crystal  space group  case  method  remark  result  experiment
VNbC  P3m1  -  PBEsol  -  crystal density 7.036 g/cm³; mean nearest-neighbour (NN) spacing 2.080 Å; lattice parameter along the a axis 3.002 Å; c 4.715 Å; ⟨d⟩ from the V site to its 3 NNs 2.038 Å  -
pre-perovskite lead titanate  -  under biaxial strain of -2.25% in the (110) plane, other dimensions fixed  PBE0  doubtful: it includes the strain energy of another functional's geometry  strain energy per atom 0.327 meV atom⁻¹  -
NiTiCl₆  R3  -  rev-vdW-DF2  -  average volume per atom 22.1 Å³ per atom  -
HgZnSeTe  R3m  -1% uniaxial strain along [11-20]  Stillinger-Weber (force field)  without LO-TO splitting  highest phonon wavenumber at q = 0 (without LO–TO splitting) 292 1/cm  -
K₂TaNbO₆  R3m  under 4 GPa  r2SCAN  -  electron band mass 0.49 m0  -
Ag₂PtNi  P3m1  -  SevenNet-0 (machine-learned potential)  -  wavenumber of the lowest-lying optical phonon at the Brillouin zone centre (negative if imaginary) 39.89 1/cm  -
AgCuGa₂Se₄  I4̄  +1% isotropic strain within the (001) plane  SevenNet-l3i5 (machine-learned potential)  -  average volume per atom 24.4 Å³ per atom  -
YF₃ (yttrium fluoride)  Pm3̄m  geometry optimized from trigonal R32  PBEsol  -  average volume per atom 20.3 Å³ per atom  YF3 (Pnma): volume 11.95 Å³/atom (diffraction)
Zr₄V₄W₃Re  C2/m  +1% strain applied along the [100] axis  PBE  doubtful  average DOS within approximately ±0.4 eV of the Fermi level 0.966 states/eV per atom  -
Sc₃AlN₄  Pm  -  PBEsol  -  bulk modulus K 169 GPa  -
monoclinic Ba₂BiTaO₆  -  -  MACE-MPA-0+D3(BJ) (machine-learned potential)  -  bulk modulus K 134 GPa  -
rock-salt calcium telluride  -  -  PBEsol  -  average volume per atom 31.3 Å³ per atom  volume 31.93 Å³/atom (diffraction)
CuCdPb₂O₄  P4mm  -  r2SCAN+rVV10  -  formation energy from the elements -1.04 eV atom⁻¹  -
SnGeS₂  Pmn2₁  -  GLLB-SC  -  harmonic average of the effective mass of holes over crystal directions 0.358 m0  -
TaGa3  I4/mmm  at 3 GPa  PBEsol  -  average DOS within approximately ±0.2 eV of the Fermi level 0.193 states/eV per atom  -
Co2Cu  P-3m1  -  PBEsol  doubtful  average DOS within approximately ±0.2 eV of the Fermi level 0.753 states/eV per atom  -
La₃Al₃N₂O₆  Cm  -2.4% strain applied along the [001] axis  PBEsol  -  electron band mass 0.47 m0  -
Li₂TaNbO₆  R3̄  -1% isotropic strain within the (0001) plane  mBJ  -  electron band mass 0.80 m0  -
HfMoN₂  P6̄m2  -  optB88-vdW  -  average DOS within approximately ±0.2 eV of the Fermi level 0.642 states/eV per atom; Fermi velocity averaged over the Fermi surface 2.731 10⁵ m/s  -
SnSSe  -  nanosheet  PBE+D3  -  harmonic average of the effective mass of holes over crystal directions 0.372 m0  -
Ba₃AlAs₃  Cmce  +1.5% [010]/[001] shear strain  MACE-MPA-0 (machine-learned potential)  -  strain energy per atom 0.370 meV atom⁻¹; stress in shear 0.239 GPa  -
In₂AlN₂As  Imm2  -  PET-MAD-S 1.6 (machine-learned potential)  -  average volume per atom 17.3 Å³ per atom  -
KLi₃Fe₄F₁₂  Pm  -  PBE+U  -  lattice parameter along the a axis 5.471 Å; unit-cell parameter b 8.078 Å; c 5.590 Å; angle between the a and c axes of the conventional cell 90.90 °  -
příbramite (CuSbSe2)  Pnma  +3% biaxial strain in the (001) plane  r2SCAN  -  lattice parameter along the a axis 6.584 Å; unit-cell parameter b 4.112 Å; c 14.61 Å; crystal density 5.762 g/cm³; mean nearest-neighbour (NN) spacing 2.473 Å; minimum first-shell distance around Cu 2.419 Å  -